Sr2FeO3Br (P4/nmm): calculated and measured properties

### Lattice constant c
| source | value | notes |
|---|---|---|
| r2SCAN+D3(BJ) | 15.11 Å | calculated |
| lab | 15.152 Å | diffraction |

### Lattice constant a
| source | value | notes |
|---|---|---|
| r2SCAN+D3(BJ) | 3.941 Å | calculated |
| lab | 3.931 Å | diffraction |

### Volume
| source | value | notes |
|---|---|---|
| r2SCAN+D3(BJ) | 16.76 Å³/atom | calculated |
| GGA-PBE | 18.27 Å³/atom | calculated |
| r²SCAN | 17.16 Å³/atom | calculated |
| r2SCAN+U | 17.22 Å³/atom | calculated |
| rev-vdW-DF2 | 16.74 Å³/atom | calculated |
| r2SCAN+rVV10 | 16.65 Å³/atom | calculated |
| r2SCAN+U+rVV10 | 16.71 Å³/atom | calculated |
| lab | 16.72 Å³/atom | diffraction |